formula, space group, system, functional, remark, compression modulus [GPa], experimental value
GaBN2, "R3m, no. 160", -, PBEsol, -, 246, -
LiVC2O6, "R-3, no. 148", -, PBEsol, -, 76, -
ScNiGa5, P4/mmm, -, SevenNet-0 (machine-learned potential), -, 72, -
Al4GeSb2Se, "I-42m, no. 121", -, r2SCAN, -, 58, -
Sc6PtAl2, "P-62m, no. 189", -, MACE-MPA-0 (machine-learned potential), -, 64, -
Pd3CuO, "Pm-3m, no. 221", -, BEEF-vdW, -, 119, -
La3Si2C2, "I4/mmm, no. 139", -, PBEsol, -, 79, -
Z phase (NbCrN), -, -, r2SCAN, -, 299, -
fluorite-type CoSi2, Fm-3m, -, GFN1-xTB (tight binding), -, 173, "CoSi2 (Fm-3m): bulk modulus = 158 GPa (298 K, 660 Å film on Si(100), from fitted C11 and C12, Brillouin scattering)"
Pt2Si, I4/mmm, -, MACE-MPA-0 (machine-learned potential), doubtful, 192, -
cadmium germanium nitride, "I-42d, no. 122", -, PBEsol, -, 163, -
NbW8, "I4/mmm, no. 139", -, GFN1-xTB (tight binding), -, 297, -
TiAu3, "Pm-3m, no. 221", -, EAM (force field), -, 142, -
Nb2Rh2GaBi, "I-42d, no. 122", -, PBEsol, -, 165, -
Zr4Co5Ag3Sn4, P-43m, -, PET-OMat-S (machine-learned potential), -, 130, -
4H-Si, P63/mmc, -, optB88-vdW, -, 88, "Si (diamond cubic, Fd-3m): bulk modulus = 97.6 GPa (single crystal, 300 K, picosecond acoustics phonon imaging in DAC)"
CoPdB2, "Pmc21, no. 26", -, PBEsol, -, 261, -
MgZrCoIn, F-43m, on the lattice of MgZrIrIn, LDA, -, 94, -
Mn6PdPt3Ni4, "P1, no. 1", -, PET-OMat-S (machine-learned potential), not the ground state, 130, -
MnPdP, "P-62m, no. 189", -, PBEsol, not the ground state, 119, -
FeCo4Pt, P6/mmm, -, EAM (force field), -, 209, -
HfTi5C2, "Pm, no. 6", -, PET-OMat-S (machine-learned potential), -, 129, -
NaFeP, P4/nmm, -, PBEsol, -, 57, -
Ir8Li3HgGe4, "I4/mmm, no. 139", -, PBEsol, -, 179, -